Formula	Symmetry	Functional	Result	lab value
tetragonal Nb-Rh-Ga compound NbRh3Ga2	P4/mmm	r²SCAN	ħΩ_p 5.3 eV; rms electron speed at EF 0.69 ×10⁶ m/s; ħω_ln 15 meV; Allen–Dynes root-mean-square phonon frequency ω2 17 meV; λ⟨ω²⟩ 100 meV²; phonon energy ħω where cumulative λ(ω) reaches λ/2 15 meV	-
PdBi	P63/mmc	PBEsol + spin-orbit coupling	ħΩ_p 6.0 eV; rms electron speed at EF 0.78 ×10⁶ m/s; total density of states at EF (spin up + spin down) 0.50 per eV per atom; electron–phonon mass-enhancement parameter λ 0.45; transport electron-phonon coupling constant 0.44; phonon energy at which the cumulative transport electron-phonon coupling reaches half its total 8.9 meV	-
rhombohedral Sc-V-Co compound Sc2VCo3	R-3m	r²SCAN	ħΩ_p 4.3 eV; rms electron speed at EF 0.38 ×10⁶ m/s; total density of states at EF (spin up + spin down) 0.68 per eV per atom; electron–phonon mass-enhancement parameter λ 0.30; transport electron-phonon coupling constant 0.30; phonon energy at which the cumulative transport electron-phonon coupling reaches half its total 25 meV	-
orthorhombic yttrium rhodium germanide YRhGe2	Immm	r²SCAN	ħΩ_p 3.2 eV; rms electron speed at EF 0.56 ×10⁶ m/s; ħω_ln 14 meV; Allen–Dynes root-mean-square phonon frequency ω2 16 meV; λ⟨ω²⟩ 88 meV²; phonon energy ħω where cumulative λ(ω) reaches λ/2 13 meV	-
cubic Li-Ag-Sn compound Li2AgSn	F-43m	r²SCAN	ħΩ_p 6.6 eV; rms electron speed at EF 1.06 ×10⁶ m/s; ħω_ln 13 meV; Allen–Dynes root-mean-square phonon frequency ω2 21 meV; λ⟨ω²⟩ 160 meV²; phonon energy ħω where cumulative λ(ω) reaches λ/2 14 meV	-
CoGa3	P42/mnm	r²SCAN	a-axis plasma energy 2.5 eV; plasma energy along the c axis 2.6 eV	-
orthorhombic strontium silicide SrSi6	Cmcm	r²SCAN	ħΩ_p 4.7 eV; rms electron speed at EF 0.79 ×10⁶ m/s; total density of states at EF (spin up + spin down) 0.26 per eV per atom; electron–phonon mass-enhancement parameter λ 0.47; transport electron-phonon coupling constant 0.47; phonon energy at which the cumulative transport electron-phonon coupling reaches half its total 17 meV	-
hexagonal yttrium nickel phosphide YNiP	P6_3/mmc	r²SCAN	ħΩ_p 3.7 eV; rms electron speed at EF 0.42 ×10⁶ m/s; total density of states at EF (spin up + spin down) 0.49 per eV per atom; electron–phonon mass-enhancement parameter λ 0.32; transport electron-phonon coupling constant 0.34; phonon energy at which the cumulative transport electron-phonon coupling reaches half its total 19 meV	-
thiospinel copper cobalt sulfide	-	r²SCAN	ħΩ_p 2.6 eV; rms electron speed at EF 0.24 ×10⁶ m/s; ħω_ln 22 meV; Allen–Dynes root-mean-square phonon frequency ω2 28 meV; λ⟨ω²⟩ 430 meV²; phonon energy ħω where cumulative λ(ω) reaches λ/2 24 meV	-
tetragonal Ta-Mo-Mn compound Ta5Mo4Mn	P4/mmm	r²SCAN	a-axis plasma energy 7.1 eV; plasma energy along the c axis 5.9 eV	-
orthorhombic Ba-Pt-Al compound BaPt2Al5	Immm	r²SCAN	a-axis plasma energy 5.8 eV; plasma frequency along the b axis 4.0 eV; plasma energy along the c axis 4.3 eV	-
orthorhombic Ho-Ni-Pb compound Ho2Ni2Pb	Cmmm	r²SCAN	ħΩ_p 4.7 eV; rms electron speed at EF 0.55 ×10⁶ m/s; total density of states at EF (spin up + spin down) 0.57 per eV per atom; electron–phonon mass-enhancement parameter λ 0.40; transport electron-phonon coupling constant 0.46; phonon energy at which the cumulative transport electron-phonon coupling reaches half its total 10 meV	-
tetragonal lanthanum iridium germanide LaIrGe3	I4mm	PBEsol + spin-orbit coupling	ħΩ_p 3.6 eV; rms electron speed at EF 0.57 ×10⁶ m/s; ħω_ln 15 meV; Allen–Dynes root-mean-square phonon frequency ω2 18 meV; λ⟨ω²⟩ 95 meV²; phonon energy ħω where cumulative λ(ω) reaches λ/2 14 meV	-
rock-salt zirconium nitride	Fm-3m	r²SCAN	ħΩ_p 8.9 eV; rms electron speed at EF 1.06 ×10⁶ m/s; total density of states at EF (spin up + spin down) 0.32 per eV per atom; electron–phonon mass-enhancement parameter λ 0.84; transport electron-phonon coupling constant 1.14; phonon energy at which the cumulative transport electron-phonon coupling reaches half its total 25 meV	electron–phonon coupling constant 0.67; ZrN (Fm-3m): plasma energy 7.66 eV (film, 295 K, Drude-Lorentz fit to published optical spectra)
hexagonal Sr-Hg compound SrHg3	P6_3/mmc	r²SCAN	ħΩ_p 5.3 eV; rms electron speed at EF 0.75 ×10⁶ m/s; total density of states at EF (spin up + spin down) 0.52 per eV per atom; electron–phonon mass-enhancement parameter λ 0.98; transport electron-phonon coupling constant 0.97; phonon energy at which the cumulative transport electron-phonon coupling reaches half its total 4.2 meV	-
orthorhombic Sb2Te	Cmcm	PBEsol + spin-orbit coupling	a-axis plasma energy 7.3 eV; plasma frequency along the b axis 8.4 eV; plasma energy along the c axis 6.2 eV	-